First-principles data

| Crystal | Space group | Case | Functional | Remark | Result | experiment |
|---|---|---|---|---|---|---|
| VThO4 | I41/amd | - | DFT-HSE06 | - | formation energy per atom -3.31 eV per atom | - |
| Al2Sb3F15 | P31m | - | DFT-r2SCAN | - | compression modulus 27 GPa | - |
| AlPO4 | I-43m | - | DFT-r2SCAN | - | G-modulus 13 GPa; modulus of elasticity in tension 37 GPa | AlPO4 (berlinite, P3121): shear modulus = 33 GPa (single crystal, 298 K, isotropic average) |
| O'3-NiNaO2 | - | - | DFT-HSE06 | - | computed bandgap energy 1.97 eV | - |
| RuAgS3 | P21/c | - | r2SCAN+rVV10 | - | computed bandgap energy 0.00 eV | - |
| ZnMn2Ba2As2Te2 | P-4m2 | - | r2SCAN+rVV10 | - | mass per unit volume 5.81 g cm⁻³; energy relative to competing phases 55 meV per atom; atomisation energy per atom 3.78 eV per atom | - |
| Zr3O | P6222 | (10-13)-oriented surface | DFT-PBEsol | - | surface energy 1.87 J/m2 | - |
| CuSm2BaO5 | P4/mbm | - | DFT-r2SCAN | 4f moments left out | largest site-resolved magnetic moment 0.62 Bohr magnetons; saturation magnetisation μ_0M_s 0.00 T; energy change from FM to the most stable non-FM ordering -1 meV per magnetic atom | - |
| CuYb2Ge4O12 | P-1 | - | r2SCAN+U | - | computed smallest direct gap 0.92 eV | - |
| V8O9 | R-3c | - | r2SCAN+U | - | net magnetic moment μ 0.00 μB per atom | - |
| post-aragonite CaCO3 | Pmmn | - | DD-r2SCANH | - | Eg^dir − Eg (DD-r2SCANH) 0.13 eV | - |
| MnBr2 | R-3 | - | r2SCAN+U+rVV10 | - | mass per unit volume 4.35 g cm⁻³; energy relative to competing phases 45 meV per atom | MnBr2 (hexagonal, P-3m1): density = 4.38 g/cm³ |
| NiTiAs2 | P-3m1 | - | r2SCAN+rVV10 | - | formation energy per atom -0.69 eV per atom | - |
| InOsO4 | I41md | - | DFT-HSE06 | - | net magnetic moment μ 0.00 μB per atom | - |
| TiHfCrO7 | P2/c | - | r2SCAN+rVV10 | - | net magnetic moment μ 0.00 μB per atom | - |
| NiAs-type TiAs | - | - | r2SCAN+rVV10 | - | volume per atom 17.5 Å^3/atom | - |
| Ir2LaO6 | P-31m | - | DFT-r2SCAN | - | G-modulus 43 GPa; modulus of elasticity in tension 119 GPa | - |
| Ta5ZrC2 | C2/m | - | DFT-r2SCAN | - | volume per atom 15.5 Å^3/atom | - |
| Ir6Ba7O19 | C2/m | - | DFT-r2SCAN | - | largest site-resolved magnetic moment 0.28 Bohr magnetons; saturation magnetisation μ_0M_s 0.00 T; energy change from FM to the most stable non-FM ordering -7 meV per magnetic atom | - |
| Nb7WMn4Ge2 | Pmm2 | double counting: fixed, bands: r2scan, kelvin: 600 | r2SCAN+DMFT at 600 K with a fixed double counting | - | magnetic-ion PDOS normalized to the total DOS at the poorer DMFT gap edge (0 when the gap is absent or determined by a wide band) 0.00 % | - |
| Zr2Ge3 | C2/c | - | DFT-r2SCAN | - | mass per unit volume 7.14 g cm⁻³; energy relative to competing phases 53 meV per atom; atomisation energy per atom 5.28 eV per atom; density of states at the Fermi level 0.21 per eV per atom | - |
| VIrBi2Te6 | P-1 | - | r2SCAN+rVV10 | the magnetic order is undecided | net magnetic moment μ 0.20 μB per atom | - |
| Sc2Ca2O5 | Pnma | - | DFT-r2SCAN | - | computed smallest direct gap 4.39 eV | - |
| Ni2IrO5 | Cc | - | r2SCAN+U | - | net magnetic moment μ 0.12 μB per atom | - |
| CrB2 | R-3m | - | DFT-r2SCAN | - | volume per atom 7.8 Å^3/atom | CrB2 (P6/mmm): volume = 7.82 Å³/atom (diffraction) |
| YPtB | P213 | - | DFT-r2SCAN | - | mass per unit volume 9.84 g cm⁻³; atomisation energy per atom 6.28 eV per atom; density of states at the Fermi level 0.311 per eV per atom | - |
| Hf2GeN4 | P4122 | - | DFT-r2SCAN | - | formation energy per atom -1.11 eV per atom | - |
| V2CrCN2 | P3m1 | - | DFT-r2SCAN | - | G-modulus 262 GPa; modulus of elasticity in tension 631 GPa | - |
| Be4P2S | P42/nmc | - | DFT-HSE06 | - | computed smallest direct gap 1.46 eV | - |
| MoInO | P-3 | - | DFT-r2SCAN | - | formation energy per atom -1.01 eV per atom | - |
| Fe2PdAg | R-3m | - | DFT-r2SCAN | the magnetic order is undecided | largest site-resolved magnetic moment 3.17 Bohr magnetons; saturation magnetisation μ_0M_s 1.25 T; absolute spin polarisation at the Fermi level 42 %; energy change from FM to the most stable non-FM ordering 0.0 meV per magnetic atom | - |
| Au3RuP3 | P1 | - | r2SCAN+rVV10 | - | volume per atom 16.4 Å^3/atom | - |